According to PET-OMAD-S+D3(BJ) (machine-learned potential), tetradymite-type Sb₂SeTe₂ has a cell volume per atom of 28.0 Å³ per atom. In the lab, Sb2SeTe2 (R-3m) shows a volume of 30.32 Å³/atom (302 K, diffraction).
At the TM level, AlB2-type scandium diboride (+1.6% biaxial strain parallel to (0001)) shows a cell volume per atom of 10.2 Å³ per atom. Experiment gives unstrained ScB2 (P6/mmm) a volume of 10.08 Å³/atom (diffraction).
At the r2SCAN level, Ca₂RbCl₅ (space group Immm) shows a cell volume per atom of 27.2 Å³ per atom.
At the HSE06 level, SnY₂CaO₆ (space group R3) (+4.5% biaxial strain parallel to (10-10)) shows a cell volume per atom of 14.6 Å³ per atom.
According to PBEsol+D3(BJ), Zn₃CdO₄ (space group Amm2) has a cell volume per atom of 13.2 Å³ per atom.
According to r2SCAN, ZrHfCoFeMn₂Si₄ (space group P2) has a cell volume per atom of 14.1 Å³ per atom.
According to GFN1-xTB (tight binding), GaAlAs2 (space group P3m1) (+1.5% biaxial strain in the (0001) plane) has a cell volume per atom of 23.3 Å³ per atom.
According to r2SCAN+D3(BJ)-ATM, Na₂S (sodium sulfide) (space group Pnma) has a cell volume per atom of 20.6 Å³ per atom. As measured, Na2S (Fm-3m) has a volume of 23.39 Å³/atom (diffraction).